Computed values

| crystal | symmetry | case | functional | remark | elastic-constant Debye temperature TD [K] | experiment |
|---|---|---|---|---|---|---|
| Au1 In1 O2 | R-3m | - | PBEsol | - | 258.1 | - |
| LaGaAl | P-6m2 | - | HSE06 | - | 366.9 | - |
| Hf1 La2 Mg1 O6 | R3 | - | PBEsol | - | 396.3 | - |
| Li2 O6 Te1 Ti1 | R3 | - | PBEsol | - | 426.2 | - |
| Al1 Ga2 In1 Sb4 | Pmm2 | - | PET-MAD-S 1.6 (machine-learned potential) | - | 233.2 | - |
| TiSiC2 | P-4m2 | - | PBEsol | - | 592.8 | - |
| B1 Mg1 Na1 O3 | P-1 | - | PBEsol | - | 587.6 | - |
| SrMg2Rh | R3m | - | PBEsol | - | 234.4 | - |
| Cl1 Na2 O1 Rb1 | P4/mbm | - | MACE-MPA-0+D3(BJ) (machine-learned potential) | doubtful | 343.5 | - |
| Ca1 La1 Nb1 O6 Zn1 | P1 | - | PBEsol | - | 435.6 | - |
| chalcopyrite CuBTe₂ | - | - | LDA | - | 328.2 | - |
| K3RbAu2P2 | Pm | - | PBEsol | - | 160.9 | - |
| TiMoRu2 | Cmcm | - | PBEsol | - | 420.5 | - |
| Al3BP2As2 | Pmm2 | - | GFN1-xTB (tight binding) | - | 394.3 | - |
| Pb2Sn2Se3Te | Cm | - | MACE-MPA-0 (machine-learned potential) | - | 148.6 | - |
| Cs2KNaOI2 | Immm | - | PBEsol | - | 108.4 | - |
| BaMgO2 | P4/mmm | - | PBEsol | - | 413.8 | - |
| Li2 Se3 Sn1 | Imm2 | - | B3LYP | - | 206.8 | - |
| Al1 V2 Zn5 | C222 | - | MACE-MPA-0 (machine-learned potential) | - | 319.3 | - |
| Ba1 Cu1 Sn2 | R-3m | - | PBEsol | - | 221.2 | - |
| Al1 P1 S2 Se2 | C2 | - | PBEsol | - | 243.8 | - |
| Ta3 W2 | C2/m | - | HISS | - | 275.6 | Ta0.60W0.40 (alloy, A2 (bcc), Im-3m): Debye temperature = 291 K (calorimetric, low-temperature limit) |
| Ga3AlP2N2 | Amm2 | - | PBEsol | - | 510.9 | - |
| B3 In2 P5 | Imm2 | - | PBEsol | - | 472.8 | - |
| Nb2 O8 Pd3 | P-1 | - | PBEsol | - | 307.7 | - |
| Al1 Ga1 P1 Sb1 | Pmm2 | - | PET-MAD-S 1.6 (machine-learned potential) | - | 331.6 | - |
| Mo1 Nb3 | P4/mmm | - | PET-OMAD-S (machine-learned potential) | - | 255.9 | Mo1 Nb3 (alloy, Im-3m): Debye temperature = 305 K (calorimetric, low-temperature specific heat) |
| Bi2 Ca1 In4 | C2/m | - | PBEsol | - | 132.9 | - |
| Ni1 Ta1 Ti2 | P4/mmm | - | HISS | - | 391.9 | - |
| Al2 Cu1 Ni4 Zn1 | Cmmm | - | r2SCAN | - | 477.9 | - |
| Al1 Hg1 Se1 Te3 Tl1 | P1 | - | PBEsol | - | 157.0 | - |
| As1 Mg2 Na2 Sb1 | P4mm | 1 + 1 superlattice | PET-OMat-S (machine-learned potential) | - | 263.1 | - |